{"formula": "YTh₂TaO₈", "sg": "P2/c, #13", "xc": "HSE06", "magnetic moment [μB/atom]": 0.00}
{"formula": "LiBiTe₂", "sg": "R3̄m, #166", "xc": "HSE06", "atomic volume [A^3/atom]": 29.3}
{"formula": "tungsten thiotetrabromide", "sg": "I4, #79", "xc": "r2SCAN+rVV10", "atomic volume [A^3/atom]": 30.4, "measured": "WSBr4 (P21/c): volume = 29.21 Å³/atom (diffraction)"}
{"formula": "Be3B", "sg": "Cmcm", "xc": "r2SCAN+rVV10", "ΔHf [eV per atom]": 0.00}
{"formula": "HoAuCd", "sg": "P6̄2m, #189", "xc": "r2SCAN", "crystallographic density Dx [g cm⁻³]": 11.82, "energy above the convex hull of competing phases [meV/atom]": -33, "electronic density of states at the Fermi level N(EF) [per eV per atom]": 0.57}
{"formula": "LuGaF₆", "sg": "R3̄, #148", "xc": "r2SCAN", "atomic volume [A^3/atom]": 14.5}
{"formula": "CaCO3", "sg": "P21", "xc": "r2SCAN", "optical dielectric constant": 2.68, "lowest Γ-point optical vibrational wavenumber [cm^-1]": 60, "highest zone-centre phonon wavenumber with the longitudinal-optical (LO) correction [cm^-1]": 1578, "average polar-mode frequency ⟨ω⟩ [cm^-1]": 99, "measured": "CaCO3 (calcite, R-3c): electronic permittivity = 2.683 (in the basal plane, extrapolated from visible refractive index, refractive index dispersion)"}
{"formula": "V6OsGe", "sg": "Pm-3", "xc": "r2SCAN", "ΔHf [eV per atom]": -0.37}